First-principles data

Within r2SCAN+rVV10, the Nb₁₆Sn₅C₁₂(0001) surface (space group P-6m2, no. 187) is found to have a work function of 5.17 eV.
Zr₂BeAl₃ (space group R-3m, no. 166) was studied in r2SCAN, where its mean E_vac for a set of vacancies equals 2.33 eV.
CsNaWOF₆ (space group Cmc2₁, no. 36) was studied in r2SCAN, where its net magnetic moment μ equals 0.00 Bohr magnetons per atom.
ZrCuSi₂ (space group P4/nmm, no. 129) was studied in r2SCAN, where its calculated band gap equals 0.00 eV.
Within r2SCAN, Cs₂Cu₃Se₄ (space group Fmmm, no. 69) is found to have a maximum on-site magnetic moment of 0.31 Bohr magnetons, a Js of 0.00 T and an E(lowest non-FM order) − E(FM) of -14 meV per magnetic atom.
Ca₂Pd₃O₅ (space group Cmmm, no. 65) (start: HSE06) was studied in GW (G0W0 from HSE06), where its calculated band gap equals 1.31 eV.
An interstitial H atom in palladium disulfide (PdS₂) (space group C2/c, no. 15) was studied in the study of a defect (r2SCAN+rVV10, against HSE06's band edges), where its defect formation enthalpy at mid-gap EF under the growth conditions most favourable to the defect equals 1.05 eV.
In experiments on InN (P63mc), the formation enthalpy is -4.1 kcal/mol (298.15 K). w-indium nitride was studied in r2SCAN, where its E_f equals -0.10 eV/atom.
Within r2SCAN, the TaNbAuC(0001) surface (space group R-3m, no. 166) is found to have a ΔE_ads of undissociated H₂O at the r²SCAN level of -0.31 eV.
NbMn₂Co₄Sb₄ (space group P4/mmm, no. 123) was studied in r2SCAN, where its E_f equals -0.02 eV/atom.
Within a Pourbaix diagram (r2SCAN, with tabulated energies of ions and oxides), Si₅O(AsO₄)₆ (space group R-3, no. 148) (pH: 7) is found to have a ΔG_pbx (pH 7, 1.23 V) of 0.19 eV/atom, a fraction of non-O, non-H atoms dissolved or released as gas at pH 7 and 1.23 V of 100 % and a volume ratio of oxygen-containing solid products to the parent phase at pH 7 and 1.23 V of 0.0.
Within r2SCAN+rVV10, LiBa₄BiTe₃ (space group Pbcm, no. 57) is found to have a mass density of 5.28 g/cm3, a decomposition energy ΔEd (compound minus competing phases) of 32 meV/atom and an E_coh per atom of 3.99 eV/atom.
Fe₃Cd (space group P4₂/mcm, no. 132) was studied in r2SCAN, where its maximum on-site magnetic moment equals 2.96 Bohr magnetons, its Js equals 1.70 T, its absolute spin polarisation at the Fermi level equals 53 % and its E(lowest non-FM order) − E(FM) equals 54 meV per magnetic atom.
Within a learned potential (on structures that it relaxed and DFT didn't), tetragonal TlF (space group P4/nmm) (ion: F, by: vacancy, directions: 3) is found to have a F vacancy migration barrier for 3D diffusion (machine-learning potential) of 0.59 eV.
Within r2SCAN, WOs₃ (space group Pmmn, no. 59) is found to have a mass density of 21.66 g/cm3, an E_coh per atom of 8.11 eV/atom and a DOS at EF of 0.742 per eV per atom.
Within r2SCAN, Ti5Re2O14 (space group P21/c) is found to have a maximum on-site magnetic moment of 0.79 Bohr magnetons, a Js of 0.00 T and an E(lowest non-FM order) − E(FM) of -140 meV per magnetic atom.
AgBeGaTe₃ (space group Cm, no. 8) was studied in HSE06, where its calculated min. direct gap equals 1.37 eV and its calculated energy gap including spin-orbit interaction equals 1.10 eV.
Within a hydrogen-like model (on r2SCAN's band mass), an interstitial H atom in Ge₃SiO₈ (space group Cmmm, no. 65) (remark: a hydrogen-like estimate) is found to have a donor ionization energy of 0.03 eV and a min(ET − EV, EC − ET) for the deepest defect level of 0.03 eV.
Within G0W0 with spin-orbit coupling, RbBaBiTeO₆ (space group F-43m, no. 216) is found to have a calculated band gap of 2.76 eV.
the Ca₃SbN(100) surface (space group Pm-3m, no. 221) was studied in r2SCAN+rVV10 (remark: may be polar), where its surface formation energy equals 1.16 J/m².
Within r2SCAN+rVV10, ZnInAl₂AsSe₄ (space group P1, no. 1) is found to have an E_f of -0.81 eV/atom.
Within r2SCAN, Ti₁₁Mo₅N₁₅ (space group P3m1, no. 156) is found to have an E_f of -1.45 eV/atom.
Zr₁₅WO₉N₁₆ (space group R3, no. 146) was studied in r2SCAN, quasi-harmonic to first order, where its r2SCAN-calculated average linear thermal expansivity at T = 300 K equals 6.6 10⁻⁶/K, its average linear thermal expansion coefficient from 300 to 1000 K calculated with r2SCAN equals 7.7 10⁻⁶/K, its r2SCAN Grüneisen parameter γ at 300 K equals 1.56 and its r2SCAN thermal pressure coefficient at 300 K equals 3.79 MPa/K.
Measurements on ZrIrSb (F-43m) find an optical gap of 1.9 eV (diffuse reflectance). ZrIrSb (space group F-43m, no. 216) was studied in HSE06, where its calculated band gap equals 2.10 eV.
Ni3CoO6 (space group P-1) was studied in r2SCAN, where its net magnetic moment μ equals 0.30 Bohr magnetons per atom.
Within r2SCAN, Ga₈Al₇Ge₂SiAs₁₄ (space group Fmm2, no. 42) is found to have an E_f of -0.44 eV/atom.
Sc₃AlO₆ (space group R-3, no. 148) was studied in HSE06, where its E_f equals -3.59 eV/atom.
Within r2SCAN, CsRh₂Al₉ (space group P6/mmm, no. 191) is found to have a net magnetic moment μ of 0.00 Bohr magnetons per atom.
Within r2SCAN, CuNb₂₉N₅₀ (space group Amm2, no. 38) is found to have an E_f of -0.96 eV/atom.
Within r2SCAN+rVV10, Lu₂VO₄(AsO₄) (space group I-4m2, no. 119) is found to have a volume per atom of 12.6 Å3/atom.
A neutral N vacancy in SrZrN2 (space group P4/nmm) (N-rich) was studied in r2SCAN, where its formation energy equals 3.45 eV.
A neutral O-site vacancy in Ag₂BiO₄ (space group P2/m, no. 10) (oxygen-rich environment) was studied in r2SCAN, where its formation energy equals 0.54 eV.